Simulation summary

a Pt2GeSi(010) slab (Pmc2_1, orthorhombic) (18.0 Å film) was studied in PET-OMat-S (machine-learned potential), where its surface energy γ equals 1.48 J m-2. Within DFT (PBEsol), Al6InCd2Sr3Sb3 (P31m, trigonal) is found to have a mass per unit volume of 4.594 g/cm³, a nearest-neighbor distance averaged over all atoms of 2.801 Å, an a-axis length of 7.644 Å, a c lattice constant of 8.069 Å, an average distance between In and its 4 nearest neighbours of 2.706 Å and an average distance between Cd and its 4 nearest neighbours of 2.653 Å. Within MEAM (force field), an AlMg(10-10) slab (R-3m, rhombohedral) (7.0 Å film) is found to have a surface energy γ of 0.66 J m-2. a L12 Au3Pt(111) slab (Pm-3m, cubic) (9.3 Å film) was studied in DFT (PBEsol), where its nearest-neighbor distance averaged over all atoms equals 2.818 Å, its extent of the slab's atomic coordinates along the surface normal equals 7.063 Å and its minimum distance between any two atoms equals 2.795 Å. The neutral Ti self-interstitial (Ti_{i}) in 1T-TiSe2 (27-atom cell, Ti-rich) was studied in DFT-LDA (remark: doubtful: it includes the strain energy of another functional's geometry), where its E_form equals -2.22 eV. Within HSE06@PBE, PbSb2O6-type CaSb2O6 (P-31m) is found to have a computed energy gap of 4.59 eV. Experimentally, it has a band gap of 3.6 eV (layered structure). The (010) surface of PtGe2 (Pnnm) (15.7 Å film) was studied in PET-OMat-S (machine-learned potential), where its surface energy γ equals 0.91 J m-2. a SnGeSi4(11-20) slab (P3m1, trigonal) (4.0 Å film, hydrogen-capped) was studied in HSE06@PBE, where its valence band maximum below the vacuum level equals 5.43 eV. The (110) surface of CuAlTe2 (I-42d) (4.2 Å film) was studied in WC (remark: doubtful: it includes the strain energy of another functional's geometry), where its surface energy γ equals 0.37 J m-2. Within DFT (PBEsol), a neutral interstitial F atom (F_{i}) in B4 MgO (36-atom cell) is found to have a largest displacement of a host atom of 0.193 Å. Within PET-OMAD-S (machine-learned potential), NbTiGe2Si2 (F222, orthorhombic) is found to have an E_f of -0.56 eV/atom. Within DFT (r2SCAN), a neutral Cl-site vacancy (V_{Cl}) in NiRbCl3 (P6_3/mmc, hexagonal) (30-atom cell) is found to have a computed largest energy gap near the Fermi level of 1.320 eV and a computed gap between the highest occupied and lowest unoccupied levels of 0.293 eV. an Al2InAs2Sb(100) slab (Imm2, orthorhombic) (8.4 Å film) was studied in r²SCAN+D3(BJ), where its E_vac − E_CBM equals 4.01 eV. Within MACE-MPA-0+D3(BJ) (machine-learned potential), PbZn2Cd2GeO8 (Pmm2, orthorhombic) is found to have a GH of 40.28 GPa, a Young's modulus (Voigt–Reuss–Hill average) of 109.7 GPa, a highest zone-center phonon frequency of the computed cell of 654.0 cm-1, a ν (Hill average) of 0.361, a vL (polycrystal) of 5.135 km s⁻¹ and a vt (polycrystal) of 2.393 km s⁻¹. Within RPBE, a scheelite-type ZrSiO4(001) slab (5.3 Å film) is found to have a computed energy gap of 3.88 eV. In experiments on bulk ZrSiO4 (I41/amd), the band gap is 7.1 eV (estimate from synchrotron-excited luminescence spectra). Within DFT (PBE), Ni3Pt3Fe2 (P4mm, tetragonal) is found to have an electronic density of states near the Fermi level (within about 0.4 eV) of 0.949 states/eV per atom, a spin polarization around the Fermi energy of -50.12 % and a maximum atom-resolved spin moment of 3.067 Bohr magnetons.